Computed values

According to r²SCAN, the Fe_W defect in S4SnW in Cm (1 in 6) has a density of states within about 0.4 eV of the Fermi level of 0.284 states/eV per atom, a spin polarisation near the Fermi level of 0.58 %, a net spin moment of the cell of 0.417 μB and a largest spin moment on one atom of 1.907 μB.
According to r²SCAN, LuN12W4Y3 in C2 has a hole mass (harmonic mean over directions) of 0.985 m_e and an energy of mixing from YWN3 and LuWN3 in the C2/c structure of -5.492 meV/atom.
According to GGA-PBEsol, a slab model of the (001) surface of BiScZr (about 8 Å thick (on the ordered crystal's own axes)) has a work function of 3.0 eV.
According to DFT-LDA, the Zr_Al defect in chalcopyrite copper aluminium disulphide in I-42d (1 in 10) has a net spin moment of the cell of 1 μB and a largest spin moment on one atom of 0.676 μB.
At the HSE level, Si substituting for Al in TaRuCoAl in F-43m (1 in 8) shows a substitution energy of 0.1 eV.
At the WC level, Co2Al5 in P63/mmc (remark: doubtful: it includes the strain energy of another functional's geometry) shows a formation energy of -0.5 eV per atom. As measured, it has a formation enthalpy of -290 kJ/mol (experimental value quoted from de Boer et al.).
At the HISS level, the (11-20) surface of Mg2Sc2Pt3 in R-3m (9.1 Å film) shows a density of states within about 0.2 eV of the Fermi level of 0.434 states/eV per atom.
According to rVV10, a sheet of GeI2 in R-3m (2 layers) has a hole mass (harmonic mean over directions) of 1.103 m_e.